## zinc telluride [P63mc]
r2SCAN+rVV10 results
average volume per atom: 28.1 Å³ per atom
lab value: ZnTe (F-43m): volume = 28.22 Å³/atom (diffraction)

## copper(II) sulfate [Pban]
r2SCAN+U+rVV10 results
average volume per atom: 11.4 Å³ per atom
lab value: CuSO4 (Pnma): volume = 11.30 Å³/atom (diffraction)

## Na3Bi2InS6 [C2/m]
r²SCAN results
average volume per atom: 23.0 Å³ per atom

## K2Sc2USe6 [C2/m]
r2SCAN+rVV10 results
average volume per atom: 29.0 Å³ per atom